## 4H-SnS2, free-standing 2D crystal, 1 layer
PBE0@PBE results
calculated band gap E_g: 3.09 eV
expt.: bulk SnS2 (4-layer polytype, P63mc): band gap = 2.22 eV (optical absorption)

## ZnSiN2 (space group R3m)
PBEsol results
calculated band gap E_g: 0.70 eV

## SnBeAs2 (space group R3m)
PBE results
remark: doubtful: the gap is so narrow that the bands may be crossed or inverted
calculated band gap E_g: 0.04 eV

## In2GaAl2AsSb4 (space group C2)
PBE0@PBE results
calculated band gap E_g: 1.42 eV

## ε-InSe (space group P-6m2)
r2SCAN+rVV10 results
calculated band gap E_g: 0.70 eV
expt.: band gap = 1.31 eV (4 K, near-band-edge photoluminescence peak)

## Sn2GeSi21 (space group Cm)
PBE0@PBE results
calculated band gap E_g: 1.57 eV

## NiAs-type AlAs, (11-20) facet, 3.7 Å film
PBEsol results
calculated band gap E_g: 0.00 eV
expt.: bulk AlAs (F-43m): band gap = 2.16 eV

## 4H-ZnS
HSEsol results
calculated band gap E_g: 3.15 eV
expt.: band gap = 3.85 eV (4H)

## monoclinic ZrO2
HSE06@PBE results
calculated band gap E_g: 5.58 eV
expt.: band gap = 5.5 eV

## GeSiO4 (space group P2_1/c), (010) facet, 10.9 Å film
PBE+D3 results
calculated band gap E_g: 2.78 eV

## CdMgTe2 (space group R3m), (11-20) facet, 6.9 Å film
HSE06 results
calculated band gap E_g: 2.65 eV

## Bi4Sb4Te5Se7 (space group P2/m)
PBEsol+D3 results
calculated band gap E_g: 0.00 eV

## IrCoAl2 (space group Fm-3m)
WC results
calculated band gap E_g: 0.00 eV

## AlN (space group F-43m), (110) facet, 6.2 Å film
HSE06 results
calculated band gap E_g: 3.67 eV
expt.: bulk AlN (zincblende, F-43m): band gap = 5.34 eV

## SiO2 (space group P2_1)
PBEsol results
calculated band gap E_g: 5.60 eV
expt.: SiO2 (amorphous, fused silica): band gap = 9.0 eV (298 K)

## GdTl3 (space group Pm-3m)
WC results
calculated band gap E_g: 0.00 eV

## Bi3SbTe6 (space group Cm), free-standing 2D crystal, 2 layers
HSE06 results
calculated band gap E_g: 0.80 eV

## NbTaC2 (space group P4/mmm), (110) facet, 4.5 Å film
optB88-vdW results
calculated band gap E_g: 0.00 eV

## In3AlGa2S6, sheet
HSE06 results
calculated band gap E_g: 3.03 eV

## Al4ZnCu (space group I422), (100) facet, 9.1 Å film
PBEsol results
calculated band gap E_g: 0.00 eV

## GeSiCSn (space group R3m), (11-20) facet, 9.4 Å film
WC results
calculated band gap E_g: 0.00 eV

## GeBi2Te4 (space group R-3m)
rVV10 results
calculated band gap E_g: 0.50 eV
expt.: band gap = 0.19 eV (trigonal)

## AlNa3GeSe (space group Ima2)
HSE06@PBE results
calculated band gap E_g: 0.93 eV

## AlScInYN4 (space group Cm), (010) facet, 8.8 Å film
HSEsol results
calculated band gap E_g: 2.24 eV